{"compound": "monoclinic La5 O12 Sn2", "space_group": "C2/m", "method": "DFT (r2SCAN)", "mean density of states in a window of roughly ±0.4 eV centred on EF [states/eV per atom]": 0.869}
{"compound": "monoclinic Al1 La1 Ni1", "space_group": "C2/m", "method": "MACE-MPA-0 (machine-learned potential)", "incompressibility [GPa]": 57}
{"compound": "MgMnF6", "space_group": "Fm-3m", "system": "spins up-up-down-down", "method": "optPBE-vdW", "max. atomic spin moment ms [μB]": 2.634, "energy relative to the ferromagnetically initialized state [meV per Mn atom]": -3.182}
{"compound": "rhombohedral Ca2 Cd1 Co3", "space_group": "R-3m", "system": "moments aligned ↑↑↓", "method": "DFT (PBEsol)", "calculated VBM–CBM gap [eV]": 0.00}
{"compound": "rhombohedral Fe3 Pd3 Pt2", "space_group": "R-3m", "method": "DFT (LDA)", "remark": "not the ground state; doubtful: it includes the strain energy of another functional's geometry", "formation energy [eV/atom]": 0.07}
{"compound": "HfZrSe2Te2", "space_group": "P-3m1", "system": "+1% biaxial strain in the (0001) plane, other dimensions held", "method": "HSE06+D3(BJ)", "calculated VBM–CBM gap [eV]": 0.34}
{"compound": "monoclinic Ag8 In3", "space_group": "C2/m", "method": "MACE-MPA-0 (machine-learned potential)", "formation energy [eV/atom]": -0.06}
{"compound": "trigonal Hg2 Sb2 Zn1", "space_group": "P3m1", "system": "(0001) plane strained biaxially by -1%", "method": "TM", "mean density of states in a window of roughly ±0.2 eV centred on EF [states/eV per atom]": 0.388, "energy relative to the unstrained structure [meV per atom]": 2.281, "average of the two in-plane principal stresses (tension taken as positive) [GPa]": -0.616}
{"compound": "Sr3ZnSb2O9", "space_group": "P-3m1", "method": "DFT (LDA)", "remark": "doubtful: it includes the strain energy of another functional's geometry", "formation energy [eV/atom]": -2.50}
{"compound": "rhombohedral Ag1 Al4 Ca1 Ge2", "space_group": "R-3m", "method": "DFT (PBEsol)", "mean density of states in a window of roughly ±0.2 eV centred on EF [states/eV per atom]": 0.172}
{"compound": "monoclinic Bi2 Mg1 O6", "space_group": "C2/m", "method": "DFT (PBEsol)", "remark": "without LO-TO splitting", "highest phonon wavenumber at q = 0 (without LO–TO splitting) [1/cm]": 673}
{"compound": "hexagonal Ti1 W2", "space_group": "P63/mmc", "method": "r2SCAN+SOC", "volume [Å³/atom]": 17.2}
{"compound": "orthorhombic Co1 Pt1 Rh1 Ta1", "space_group": "Pmmm", "system": "under uniaxial strain of +1% in the [001] direction", "method": "PBEsol+DMFT", "maximum PM-phase persistent d-shell moment [μB]": 0.393, "largest unscreened (instantaneous) d-shell local moment [μB]": 1.489, "mass enhancement m*/m": 1.486}
{"compound": "tetragonal Co2 Ni1 Pd1 Pt2", "space_group": "P4mm", "system": "(001) plane strained biaxially by -0.75%", "method": "EAM (force field)", "energy relative to the unstrained structure [meV per atom]": 0.714, "average of the two in-plane principal stresses (tension taken as positive) [GPa]": -1.199}
{"compound": "orthorhombic Ir1 Mg1 Sn2", "space_group": "Cmcm", "system": "under uniaxial strain of +3% in the [001] direction", "method": "DFT (r2SCAN)", "calculated VBM–CBM gap [eV]": 0.00}
{"compound": "hexagonal Al6 In2 Mn1", "space_group": "P-62c", "method": "DFT (LDA)", "magnetic moment per atom [μB per atom]": 0.30}
{"compound": "cubic Nb3 Ru1", "space_group": "Pm-3n", "method": "PET-MAD-S 1.6 (machine-learned potential)", "formation energy [eV/atom]": -0.22}
{"compound": "Yb2Eu2Bi2O", "space_group": "I4/mmm", "method": "DFT (PBEsol)", "volume [Å³/atom]": 25.6}
{"compound": "tetragonal Cu2 Ge1 Mn1 S4", "space_group": "I-42m", "method": "HSE03", "max. atomic spin moment ms [μB]": 4.464, "experiment": "Cu2 Ge1 Mn1 S4 (Pmn21): ordered moment 4.3 μB (for Mn, neutron diffraction)"}
{"compound": "WC-type VC", "method": "PBEsol+DMFT", "maximum PM-phase persistent d-shell moment [μB]": 0.276, "largest unscreened (instantaneous) d-shell local moment [μB]": 1.747, "mass enhancement m*/m": 1.267}
{"compound": "tetragonal Np", "space_group": "P4/nmm", "system": "(001) plane strained biaxially by +1.2%", "method": "DFT (r2SCAN)", "volume [Å³/atom]": 18.4, "experiment": "unstrained Np (Pnma): volume 19.22 Å³/atom (diffraction)"}
{"compound": "cubic C1 Li1 Ru3", "space_group": "Pm-3m", "system": "at the lattice parameters of LiFe3C", "method": "PBEsol+SOC", "mean density of states in a window of roughly ±0.2 eV centred on EF [states/eV per atom]": 0.966}
{"compound": "monoclinic Mo8 Nb2 Ta1", "space_group": "C2/m", "method": "HLE17", "mean density of states in a window of roughly ±0.4 eV centred on EF [states/eV per atom]": 0.620}
{"compound": "trigonal Al2 Cu3 Pd1 Zr2", "space_group": "P3m1", "method": "EAM (force field)", "remark": "without LO-TO splitting", "highest phonon wavenumber at q = 0 (without LO–TO splitting) [1/cm]": 291}
{"compound": "tetragonal O6 Sc1 Sr2 Ta1", "space_group": "P4/mmm", "method": "SevenNet-0 (machine-learned potential)", "incompressibility [GPa]": 149}
{"compound": "tetragonal As1 Ir2 La1 Si1", "space_group": "I4mm", "method": "hybrid DFT (HSE06)", "remark": "without LO-TO splitting", "highest phonon wavenumber at q = 0 (without LO–TO splitting) [1/cm]": 380}
{"compound": "monoclinic O8 Sr2 Ti3", "space_group": "C2/m", "method": "TPSS", "volume [Å³/atom]": 13.5}
{"compound": "monoclinic Ga2 Ni1 S4", "space_group": "C2/m", "method": "DFT (LDA)", "mean density of states in a window of roughly ±0.4 eV centred on EF [states/eV per atom]": 0.344, "max. atomic spin moment ms [μB]": 0.734}
{"compound": "cubic Fe4 Pd1 Pt1", "space_group": "F-43m", "system": "under uniaxial strain of +1% in the [001] direction", "method": "MACE-MPA-0 (machine-learned potential)", "energy relative to the unstrained structure [meV per atom]": 0.709, "uniaxial stress (tension positive) [GPa]": 1.721}
{"compound": "tetragonal C3 Hf3 N2 V2", "space_group": "I4/mmm", "method": "DFT (r2SCAN)", "incompressibility [GPa]": 260}
{"compound": "rhombohedral K2 Li1 Rb3 Sb2", "space_group": "R-3m", "method": "DFT (r2SCAN)", "elastic stiffness coefficient c33 [GPa]": 32.78, "elastic stiffness coefficient c44 [GPa]": 2.55, "Poisson's ratio (Voigt–Reuss–Hill average)": 0.301, "longitudinal sound velocity vl (polycrystalline) [km s⁻¹]": 2.634, "transverse acoustic velocity vT in polycrystalline form [km s⁻¹]": 1.405, "θD from the mean sound velocity [K]": 136.9}
{"compound": "rock-salt ScSe", "space_group": "Fm-3m", "system": "-1.5% biaxial strain in the (111) plane", "method": "TASK", "calculated VBM–CBM gap [eV]": 0.00}